[PBEsol] HgMg3Pb2S6 (space group P3m1, No. 156): volume = 26.5 Å³ per atom
[r2SCAN] Al3Ni5 (space group Cmmm, No. 65): volume = 11.4 Å³ per atom
[LDA] CuGaSn (space group F-43m, No. 216): volume = 18.0 Å³ per atom
[PET-OMAD-S (machine-learned potential)] HfMo2N6Nb3 (space group P3m1, No. 156): volume = 10.4 Å³ per atom
[MACE-MPA-0 (machine-learned potential)] AgCl6IrK2 (space group P-3m1, No. 164), uniaxial strain ε = +1% along [1-100]: volume = 29.3 Å³ per atom
[rev-vdW-DF2] Rh (space group I4/mmm, No. 139): volume = 14.3 Å³ per atom [expt.: Rh (Fm-3m): volume 13.75 Å³/atom (diffraction)]
[PET-OMAD-S (machine-learned potential)] CrV4 (space group R-3m, No. 166), P = 12 GPa: volume = 11.8 Å³ per atom
[r2SCAN] YScSi2 (space group Amm2): volume = 20.0 Å³ per atom